DFT results

* LaEuPo<sub>2</sub> (P4/mmm, no. 123): PBEsol+U mean atomic volume 35.5 A^3/atom
* Pt<sub>2</sub>CuGa (P4/mmm, no. 123): AM05 mean atomic volume 13.7 A^3/atom
* A15 V<sub>3</sub>Au: HSE06 mean atomic volume 14.0 A^3/atom [measured: V3Au (Pm-3m): volume 15.57 Å³/atom (diffraction)]
* Pd6AgAu3Sn2 (Cm): LDA mean atomic volume 15.8 A^3/atom
* SiGe<sub>4</sub>C (I-4m2, no. 119), at 3 GPa: mBEEF mean atomic volume 17.7 A^3/atom
* Ta3Pt (Pm-3n): EAM (force field) mean atomic volume 18.1 A^3/atom
* LuSc<sub>3</sub>S<sub>4</sub>F<sub>4</sub> (I4mm, no. 107): PBEsol mean atomic volume 13.8 A^3/atom
* Rh<sub>3</sub>Al (P6<sub>3</sub>/mmc, no. 194): PBEsol mean atomic volume 13.5 A^3/atom
* InAl<sub>2</sub>CNO (R-3m, no. 166): PBEsol mean atomic volume 11.6 A^3/atom
* CsBaHgSb (F-43m): PET-MAD-S 1.6+D3(BJ) (machine-learned potential) mean atomic volume 39.5 A^3/atom
* Rh<sub>2</sub>CuAl<sub>2</sub> (P3m1, no. 156): r2SCAN mean atomic volume 14.8 A^3/atom
* ZnMg4Se2Te3 (I-4m2): r2SCAN mean atomic volume 29.6 A^3/atom
* KRbAg<sub>2</sub>O<sub>4</sub> (Amm2, no. 38): PBEsol mean atomic volume 20.0 A^3/atom
* Sr<sub>4</sub>GeTeI<sub>2</sub> (P2/m, no. 10): HSE06 mean atomic volume 39.2 A^3/atom
* MoCl<sub>6</sub> (R-3, no. 148), at 8 GPa: LDA mean atomic volume 18.3 A^3/atom
* CaZn2PI3 (Pm): LDA mean atomic volume 30.4 A^3/atom
* L12 TaRh3 (Pm-3m), -3.6% uniaxial strain along [110]: PBEsol mean atomic volume 14.0 A^3/atom [measured: unstrained TaRh3 (Pm-3m): volume 14.38 Å³/atom (diffraction)]
* InGa<sub>2</sub>AlSb<sub>4</sub> (R3m, no. 160): SCAN mean atomic volume 30.4 A^3/atom
* Ga<sub>4</sub>Al<sub>2</sub>AsSb<sub>5</sub> (P3m1, no. 156): PBEsol mean atomic volume 27.8 A^3/atom
* Mn<sub>2</sub>N (P6<sub>3</sub>/mmc, no. 194), at 6 GPa: LAK mean atomic volume 8.8 A^3/atom
* Ti<sub>2</sub>CoGa<sub>3</sub> (P4/mmm, no. 123): HSE06 mean atomic volume 14.5 A^3/atom
* TaGeAs (I4mm): LDA mean atomic volume 15.9 A^3/atom
* AgScO<sub>2</sub> (P6<sub>3</sub>/mmc, no. 194): PET-OMat-S+D3(BJ) (machine-learned potential) mean atomic volume 13.8 A^3/atom
* LaYO<sub>4</sub> (P1, no. 1): PBEsol0 mean atomic volume 13.7 A^3/atom